TaSiC2 (P3m1), N substituting for C (site 5 of 6), 1 in 18 by GGA-PBE => density of states within about 0.4 eV of the Fermi energy 0.322 states/eV per atom
Si3H, freestanding sheet, with Br for the outermost H by GGA-PBEsol => ionization potential (IP) 5.27 eV
Sn2SeTe (R-3m), neutral interstitial tin (Sn(i)), 28-atom cell, from the pure elements by r²SCAN (remark: doubtful: it includes the strain energy of another functional's geometry) => formation energy 3.01 eV
quaternary Heusler VFeCoAl, neutral cobalt-on-iron antisite (Co(Fe)), 32-atom cell by r²SCAN => density of states within about 0.4 eV of the Fermi energy 0.524 states/eV per atom, degree of spin polarisation around E_F 77.96 %, total spin magnetic moment of the cell 8.952 μ_B, largest local magnetic moment (spin contribution) 1.115 μ_B
BeZn2S3 (P3m1), neutral interstitial beryllium (Be(i)), 24-atom cell, from the pure elements by LAK (remark: doubtful: it includes the strain energy of another functional's geometry) => formation energy 4.22 eV
alpha-PbO2-type SnO2 (Pbcn), (010) surface, 11.7 Å film by revPBE+D3(BJ) => ionization potential (IP) 7.09 eV; vs measured: SnO2 (P42/mnm): ionisation energy = 8.6 eV
Ga8Se5S3, freestanding sheet by r²SCAN (remark: doubtful) => directionally averaged hole effective mass (harmonic mean) 3.016 m0
LaTe3, Br substituting for Te (4-fold site) in a sheet, 1 in 24 by GGA-PBEsol => lattice constant a 4.058 Å, lattice parameter b 6.267 Å, vertical distance between the top and bottom atoms 7.596 Å, average distance from the impurity site to the 4 nearest atoms 3.131 Å, change in the in-plane area per atom 0.723 %
HfMoCN (P3) by RPBE => density of states within about 0.4 eV of the Fermi energy 0.309 states/eV per atom
ZnGeCSe (I212121), neutral copper interstitial (Cu(i)), 32-atom cell, from the pure elements by GGA-PBE (remark: doubtful: it includes the strain energy of another functional's geometry) => formation energy 2.26 eV
copper(II) oxide (CuO) (P42/mmc), (101) slab, 10.1 Å film by revPBE+D3(BJ) (remark: doubtful: it includes the strain energy of another functional's geometry) => surface formation energy 1.12 J/m^2
MgCd2C3N6 (C2/m), (010) slab, 5.2 Å film by SevenNet-0 (machine-learned potential) => surface formation energy 0.40 J/m^2
Zn4GeSiO8 (I-4), neutral germanium-on-zinc antisite (Ge(Zn)), 28-atom cell, from the pure elements by MACE-MPA-0 (machine-learned potential) => formation energy 1.83 eV
tetragonal germania, neutral oxygen vacancy (V(O)), 24-atom cell by GGA-PBEsol => average nearest-neighbor outward relaxation at the defect site -0.053 Å, greatest distance moved by any host atom 0.112 Å
Ga3AsN2 (Cmc21), (010) slab, 8.9 Å film by HSE03 => ionization potential (IP) 5.59 eV
As2Se3 (C2/m), neutral Se vacancy (site 1 of 3), 30-atom cell by LAK (remark: doubtful) => calculated widest band gap in the vicinity of the Fermi level 0.766 eV, calculated energy of the lowest unoccupied state relative to the highest occupied state 0.766 eV; vs measured: As2Se3 (P21/c): band gap = 1.99 eV (an indirect gap, at 10 K, by electroabsorption, on a single crystal)
TiSSe (P3m1), neutral interstitial selenium (Se(i)), 27-atom cell by PBE+D3(BJ) => greatest distance moved by any host atom 0.414 Å
Hf2CN (P4/mmm), (110) surface, 9.1 Å film by GGA-PBEsol => surface formation energy 1.77 J/m^2
GeBi2S2Te2 (R3m) by LDA => polycrystalline shear modulus in the Voigt-Reuss-Hill approximation 29.18 GPa, Young's modulus (Voigt–Reuss–Hill average) 72.24 GPa, single-crystal elastic constant C11 100.1 GPa, single-crystal elastic constant C12 28.16 GPa, single-crystal elastic constant C13 30.09 GPa, single-crystal elastic constant C33 53.74 GPa
GeSiN2O (Cc), neutral silicon-on-germanium antisite (Si(Ge)), 30-atom cell, from the pure elements by GGA-PBE (remark: doubtful: it includes the strain energy of another functional's geometry) => formation energy -2.75 eV
Th3FePt2Pb3 (P-6) by SevenNet-0 (machine-learned potential) => Γ-point frequency of the computational cell's topmost phonon branch 131.2 cm⁻¹, ThPtPb–ThFePb mixing energy (P-62m endmembers as reference) 43.97 meV atom⁻¹
ScSb3STe5, freestanding sheet by GGA-PBEsol (remark: doubtful) => electron affinity χ 4.07 eV
B2 CoAl (Pm-3m), (110) surface, 8.0 Å film by LDA => surface formation energy 2.57 J/m^2
Mg3Zn2O5 (I4/mmm), indium replacing zinc (In(Zn)), 25% In by r²SCAN (remark: doubtful) => total spin magnetic moment of the cell 0.280 μ_B, largest local magnetic moment (spin contribution) 0.039 μ_B
SiGe3O8 (P-4m2) by GGA-PBEsol (remark: doubtful: the cell and its end members may not have kept one structure) => SiO2–GeO2 mixing energy (Fd-3m endmembers as reference) 5.436 meV atom⁻¹
Sn2GeSe6 (C2/m), freestanding sheet, 2 layers by HSE06@PBE => calculated bandgap energy 0.89 eV
Hf2SnS6 (C2/m), freestanding sheet, 1 layer by LDA => directionally averaged hole effective mass (harmonic mean) 0.328 m0
TaNbC2 (R-3m), (11-20) slab, 6.3 Å film by r²SCAN => density of states within about 0.2 eV of the Fermi energy 0.391 states/eV per atom
Ca6HfO8 (Fm-3m), neutral interstitial oxygen (O(i)), 30-atom cell by HSE06@PBE => calculated widest band gap in the vicinity of the Fermi level 5.622 eV, calculated energy of the lowest unoccupied state relative to the highest occupied state 5.622 eV
Ru2PSb (Pmn21), selenium replacing phosphorus (Se(P)), 25% Se by GGA-PBEsol (remark: doubtful: the average over energy may be far from the value at the Fermi level itself, and can even change the other way) => density of states within about 0.4 eV of the Fermi energy 0.623 states/eV per atom
selenium (Se) (Pbam), iodine at a substitutional site (I(Se)), 6.25% I by GGA-PBEsol => density of states within about 0.4 eV of the Fermi energy 0.485 states/eV per atom
Mg2GeSiO6 (R3), neutral Ge-on-Mg antisite (site 2 of 2), 40-atom cell, from the pure elements by PBEsol+D3(BJ) (remark: doubtful: it includes the strain energy of another functional's geometry) => formation energy 5.80 eV